Calculated properties

Sc3Co7Al2 in R-3m / DFT-r2SCAN / resistivity times mean free path along worst axis: 28.7 ×10⁻¹⁶ Ω m²
LiTl2ScCl6 in Fm-3m / r2SCAN+rVV10 / bulk modulus: 32 GPa
La4BiSb2P in No. 10 / r2SCAN+rVV10 / interband ε2 (0.5 eV): 7.6 / interband ε2 (0.75 eV): 12 / interband ε2 (1 eV): 11 / interband ε2 (1.25 eV): 11 / interband ε2 (1.5 eV): 11 / interband ε2 (2 eV): 8.1
Sr6RhGa in Amm2 / DFT-r2SCAN / volume: 42.9 Å³/atom
CaAl7 in No. 225 / DFT-r2SCAN / unscreened plasma energy of free electrons: 7.45 eV / lowest plasmon: 14.83 eV / plasmonic quality −ε1/ε2 at 633 nm: 1.1 / sunlight absorbed by an opaque piece: 18 % / daylight through a 10 nm film: 10 % / mean interband ε2 from 800 to 2500 nm: 64
LiEu2Ge3 in Pnnm / DFT-r2SCAN / volume: 23.4 Å³/atom [lab value: volume 24.29 Å³/atom (293 K, diffraction)]
Y6CoSb2 in P-62m / r2SCAN+rVV10 / site moments (Co): 1.26 μB
CaIr2SiAs in P4/nmm, 193Ir Mössbauer spectrum / DFT-r2SCAN / mean isomer shift against Ir metal: 0.33 mm/s
La2TiIr4Ga3 in No. 115 / DFT-r2SCAN / elastic constant (C11): 199 GPa / elastic constant (C12): 101 GPa / elastic constant (C13): 118 GPa / elastic constant (C33): 202 GPa / elastic constant (C44): 28.9 GPa / elastic constant (C66): 52.5 GPa
V4WIr5 in No. 123 / DFT-r2SCAN / mean interband ε2 from 800 to 2500 nm: 25
Ag3Au4Al2 in C2/m / DFT-r2SCAN / plasma frequency: 6.31 eV / rms Fermi velocity: 10.7 ×10⁵ m/s / resistivity times mean free path: 13.7 ×10⁻¹⁶ Ω m² / lowest plasma frequency: 5.63 eV / highest plasma frequency: 6.77 eV / resistivity times mean free path along best axis: 11.8 ×10⁻¹⁶ Ω m²
Ti4Nb2In in C2/m / DFT-r2SCAN / magnetic moment: 0.67 μB/atom